Calculated properties

Calculations on ZnBa3N2O (#123) with DFT-PBEsol yield a wavenumber of the lowest-lying optical phonon at the Brillouin zone centre (negative if imaginary) of 40.65 cm-1. With DFT-PBEsol, we obtain for L12 SnPt3 (biaxially strained by -0.5% in the (111) plane) a cell volume per atom of 16.0 Å³/atom. In experiments on unstrained SnPt3 (Pm-3m), the volume is 16.00 Å³/atom (diffraction). Calculations on Co3IrRu2Ta2 (#12) with DFT-r2SCAN yield an electron-phonon mass enhancement parameter λ of 0.366 and an electron mean free path (EMFP) at room temperature of 6.504 nm. Calculations on ordered PbSe0.5Te0.5 (#166) with DFT-PBEsol yield a VRH shear modulus G of 28.49 GPa, a Hill-averaged Young's modulus of 71.64 GPa, a single-crystal elastic constant C11 of 85.93 GPa, a single-crystal elastic constant C12 of 23.84 GPa and a single-crystal elastic constant C13 of 38.33 GPa. With HSE06+D3, we obtain for PNO2F6 (#12) (remark: doubtful: two programs disagree under rVV10) a lattice parameter a of 8.733 Å, a minimum first-shell coordination distance d_min of N of 1.122 Å and a maximum first-shell bond length around nitrogen of 1.122 Å. Calculations on KFrF2 (#166) (-3.6% biaxial strain in (0001), no Poisson relaxation) with DFT-PBEsol yield an εs of 7.5. With PET-MAD-S 1.6 (machine-learned potential), we obtain for Zn3Se2Te (#44) a formation energy from the elements of -0.77 eV per atom. With DFT-HSE06, we obtain for YRu2GeSi (Fmm2) a DOS near EF (about ±0.4 eV) of 0.344 states/eV per atom. With DFT-r2SCAN, we obtain for TlNaSe2 (#187) a cell volume per atom of 29.2 Å³/atom. With DFT-r2SCAN, we obtain for γ-Ge3N4 (#227) (-1% uniaxial strain parallel to [001]) a calculated band gap Eg of 2.59 eV. With RPA@r2SCAN, we obtain for HIrS2 (#156) a formation energy from the elements of -0.35 eV per atom. With r2SCAN+SOC, we obtain for MgSr2Sb2 (#36) a hole conductivity effective mass (directional harmonic mean) of 0.439 m_e. Calculations on BiIr2SbP2 (#4) with PET-OMat-S (machine-learned potential) yield a VRH shear modulus G of 80.34 GPa, a Hill-averaged Young's modulus of 201.9 GPa, a highest Γ-point phonon frequency of the simulation cell of 461.4 cm-1, an energy of mixing ΔE_mix (reference states: IrSbP and IrBiP, both in space group P21/c) of 9.394 meV atom⁻¹, a ν_VRH of 0.257 and an aggregate compressional wave velocity VP of 4.730 km/s. Calculations on ScHfRuCu (F-43m) with DFT (LDA) yield a cell volume per atom of 15.9 Å³/atom. Calculations on PtCl2Br2 (#10) with r2SCAN+D3(BJ) (remark: doubtful) yield a formation energy from the elements of -0.58 eV per atom. Calculations on Al2Ga2BAs5 (#160) with TASK yield an electron effective mass m* of 0.11 m_e.